Simulation summary

Formula & Symmetry & Case & Theory & Remark & Result & experiment \\
\hline
CuCdAlS$_3$ & Cm & neutral Al on the Cu site (Al$_\text{Cu}$), 36 atoms/cell & hybrid DFT (HSE06) & - & calculated largest energy gap near the Fermi level 1.743 eV; calculated E$_{gap}$ (HOMO-LUMO) 0.000 eV & - \\
chalcopyrite cadmium germanium arsenide & - & Pb substitutional on Ge (Pb$_\text{Ge}$), site fraction 1/8 & hybrid DFT (HSE06) & - & calculated largest energy gap near the Fermi level 0.280 eV; calculated E$_{gap}$ (HOMO-LUMO) 0.280 eV & undoped CdGeAs2 (I-42d): band gap = 0.53 eV (0 K) \\
Ge$_3$As$_2$P & C2/m & neutral interstitial O atom (O$_\text{i}$), 36 atoms/cell & HSE06+D3(BJ) & - & calculated largest energy gap near the Fermi level 1.172 eV; calculated E$_{gap}$ (HOMO-LUMO) 1.172 eV & - \\
two-layer pseudowollastonite (CaSiO3) & C2/c & - & AK13 & - & calculated largest energy gap near the Fermi level 7.489 eV; calculated E$_{gap}$ (HOMO-LUMO) 7.489 eV & - \\
zinc metasilicate & Ibam & Pt substitutional on Zn (Pt$_\text{Zn}$), site fraction 1/8 & hybrid DFT (HSE06) & - & calculated largest energy gap near the Fermi level 4.067 eV; calculated E$_{gap}$ (HOMO-LUMO) 4.067 eV & - \\
Cs$_2$MnSe$_2$ & Ibam & neutral interstitial F atom (F$_\text{i}$), 30 atoms/cell & HSEsol & not the ground state & calculated largest energy gap near the Fermi level 1.863 eV; calculated E$_{gap}$ (HOMO-LUMO) 0.672 eV; net magnetic moment of the simulation cell (spin only) 29 Bohr magnetons; maximum site-projected spin moment 4.526 Bohr magnetons & - \\
KGeTe3 & P-1 & Sr substituting for K, 1 in 6 & hybrid DFT (HSE06) & - & calculated largest energy gap near the Fermi level 1.120 eV; calculated E$_{gap}$ (HOMO-LUMO) 0.000 eV & - \\
In2AlN3 & P3m1 & neutral In vacancy (site 3 of 4), 36-atom cell & hybrid DFT (HSE06) & - & calculated largest energy gap near the Fermi level 0.604 eV; calculated E$_{gap}$ (HOMO-LUMO) 0.604 eV; net magnetic moment of the simulation cell (spin only) 3 Bohr magnetons; maximum site-projected spin moment 0.522 Bohr magnetons & - \\
RhGeTe & Pbca & - & hybrid DFT (HSE06) & - & calculated largest energy gap near the Fermi level 0.725 eV; calculated E$_{gap}$ (HOMO-LUMO) 0.725 eV & - \\
Fr$_2$GeP$_2$ & Ibam & - & hybrid DFT (HSE06) & - & calculated largest energy gap near the Fermi level 1.758 eV; calculated E$_{gap}$ (HOMO-LUMO) 1.758 eV & - \\
gallium oxide & R3m & - & TM & - & calculated largest energy gap near the Fermi level 2.041 eV; calculated E$_{gap}$ (HOMO-LUMO) 2.041 eV & Ga2O3 (beta, monoclinic, C2/m): band gap = 4.6 eV (powder, 300 K, diffuse reflectance) \\
CaGa$_4$O$_7$ & C2/c & - & DD-PBE0 & - & calculated largest energy gap near the Fermi level 5.867 eV; calculated E$_{gap}$ (HOMO-LUMO) 5.867 eV & - \\
Cs$_4$Al$_4$AsTe$_7$ & P1 & dopants close together & DFT (r2SCAN) & - & calculated largest energy gap near the Fermi level 1.999 eV; calculated E$_{gap}$ (HOMO-LUMO) 1.999 eV & - \\
W$_5$S$_7$Se$_3$ & Cm & Te substitutional on Se (Te$_\text{Se}$) (site 3 of 3), site fraction 1/9 & HSE06+D3(BJ) & - & calculated largest energy gap near the Fermi level 1.528 eV; calculated E$_{gap}$ (HOMO-LUMO) 1.528 eV & WS1.4Se0.6 (alloy, P63/mmc): optical gap = 1.81 eV (1 layer, micro-photoluminescence peak) \\
Sr$_2$CdO$_3$ & Immm & - & vdW-DF3-opt2 & - & calculated largest energy gap near the Fermi level 1.883 eV; calculated E$_{gap}$ (HOMO-LUMO) 1.883 eV & - \\
double perovskite Ba$_2$InSbO$_6$ & - & - & hybrid DFT (HSE06) & - & calculated largest energy gap near the Fermi level 2.556 eV; calculated E$_{gap}$ (HOMO-LUMO) 2.556 eV & - \\